Computed values

At the revTPSS level, MnPtGe [P42/mmc, tetragonal] (remark: doubtful: it includes the strain energy of another functional's geometry) shows a ΔHf of -0.20 eV/atom.

At the r2SCAN level, Pb2TiVSe6 [Pmm2, orthorhombic] (remark: doubtful: it includes the strain energy of another functional's geometry) shows a ΔHf of -0.69 eV/atom.

At the PBE level, Pb2SSe [R-3m] (+0.75% biaxial strain in the (0001) plane) shows a calculated Eg of 0.41 eV. Experiment gives unstrained PbS0.5Se0.5 (alloy, Fm-3m) a band gap of 0.33 eV (300 K).

According to PET-OMat-S (machine-learned potential), Ni2Ge (dinickel germanide) [Pnma, orthorhombic] (-3% (100) biaxial strain) has an average volume per atom of 11.9 Å³ per atom.

According to PBEsol, IrMnO4 [Cmmm, orthorhombic] (remark: not the ground state) has an average volume per atom of 9.9 Å³ per atom.

At the HSEsol level, an ultrathin sheet of InGaTe2 shows a calculated Eg of 1.97 eV.

According to SCAN, MgCdZn2Si2O8 [C2, monoclinic] (remark: doubtful) has a hole effective mass mh* harmonically averaged over directions of 2.810 mₑ.

According to optB86b-vdW, cubic niobium carbide has an average volume per atom of 11.2 Å³ per atom. In experiments on it, the volume is 11.16 Å³/atom (diffraction).

According to PBEsol, TiMoN [Imma] (+1% uniaxial strain along [010]) has an average volume per atom of 11.8 Å³ per atom.

At the PBE level, FeCl2 (ferrous chloride) [P42/mnm, tetragonal] (remark: not the ground state; without LO-TO splitting) shows a highest phonon wavenumber at q = 0 (without LO–TO splitting) of 275 cm^-1.

According to PBEsol, wurtzite gallium antimonide ([11-20] axis strained by -1.5%, remaining dimensions unchanged) (remark: doubtful: the gap is so narrow that the bands may be crossed or inverted) has a calculated minimum direct band gap of 0.035 eV. As measured, GaSb (P63mc) has a band gap of 0.84 eV (nanostructure, monochromated valence EELS onset).

At the LDA level, Ti2Si3C5 [P3m1, trigonal] (-1% [0001] uniaxial strain) shows a calculated Eg of 1.15 eV.

At the r2SCAN level, Ag5In3Bi4 [Pmm2, orthorhombic] (lattice fixed to that of Ag5In3Sb4) shows a calculated Eg of 0.00 eV.

According to MACE-MPA-0 (machine-learned potential), NbTiN2 [P4/mmm, tetragonal] (lattice fixed to that of HfTiN2) has a bulk modulus of 222 GPa.

At the PBEsol+D3 level, Mg3H4O5 [P-3m1, trigonal] (-2% [1-100] uniaxial strain) shows a hole effective mass mh* harmonically averaged over directions of 1.221 mₑ.

At the PET-MAD-S 1.6 (machine-learned potential) level, Nb3MoCrN5 [P3m1, trigonal] (under an applied pressure of 9 GPa) shows an average volume per atom of 9.9 Å³ per atom.

At the revPBE level, TiNbGe4 [F222, orthorhombic] shows an electronic density of states near the Fermi level (within about 0.2 eV) of 0.375 states/eV per atom.

According to PET-OMat-S (machine-learned potential), HfTa2Fe [P4/mmm, tetragonal] has an average volume per atom of 17.2 Å³ per atom.

At the HSE06@PBE level, La2YLuO6 [P3m1, trigonal] (remark: doubtful) shows a calculated minimum direct band gap of 5.707 eV.

At the AM05 level, hexagonal diamond Sn [P63/mmc] shows a bulk modulus of 41 GPa. Experiment gives Sn (tetragonal, I41/amd) a bulk modulus of 58 GPa (298 K).

According to LDA, HfTiAg [I4mm] (+1% biaxial strain in the (100) plane, other dimensions held) has a calculated Eg of 0.00 eV.

According to PBEsol, SnSi4Ge5 [R3m] (-0.5% biaxial strain in the (10-10) plane) has an average volume per atom of 22.4 Å³ per atom.

At the WC level, In3Al [P4/mmm, tetragonal] shows a lowest ω_opt(Γ) (< 0 if imaginary) of 31.87 cm^-1.

According to rVV10, HgTe (mercury telluride) [P3221, trigonal] has an average volume per atom of 32.7 Å³ per atom. In experiments on HgTe (F-43m), the volume is 33.85 Å³/atom (diffraction).

At the PBEsol level, ScZnInO4 [R3m] shows a bulk modulus of 156 GPa.

According to PBE, MgInAlO4 [R3m, rhombohedral] ([1-100] axis strained by +2%, remaining dimensions unchanged) has a strain energy of 3.363 meV atom⁻¹ and an axial stress under uniaxial loading (tensile positive) of 4.603 GPa.

According to PBE, a sheet of ZrSnS2Se2 (+2.4% biaxial strain in its plane) has an average distance from each atom to its closest neighbor of 2.658 Å, a thickness d from the bottommost to the topmost atom of 3.211 Å, a distance from zirconium to the closest atom in its first coordination shell of 2.628 Å and a distance from Zr to its farthest first-shell neighbor of 2.720 Å.

According to LDA, Cd3SeTe2 [P3m1, trigonal] (-1.2% [0001] uniaxial strain) (remark: without LO-TO splitting) has a highest phonon wavenumber at q = 0 (without LO–TO splitting) of 189 cm^-1.

At the PBEsol level, AlBN2 [P3m1, trigonal] (-1% (0001) biaxial strain) shows an electron effective mass of 0.49 mₑ.

At the PBEsol level, fluorite titanium dioxide [Fm-3m, cubic] shows an average volume per atom of 9.1 Å³ per atom. In experiments on TiO2 (P42/mnm), the volume is 10.41 Å³/atom (diffraction).

At the SevenNet-l3i5 (machine-learned potential) level, TaNb5As2P4 [Imm2, orthorhombic] (+1% (001) biaxial strain) shows a strain energy of 3.497 meV atom⁻¹ and an avg. in-plane stress (+ = tension) of 3.326 GPa.

At the PBEsol level, La2NiScO6 [P4/mmm, tetragonal] shows a ΔHf of -2.86 eV/atom.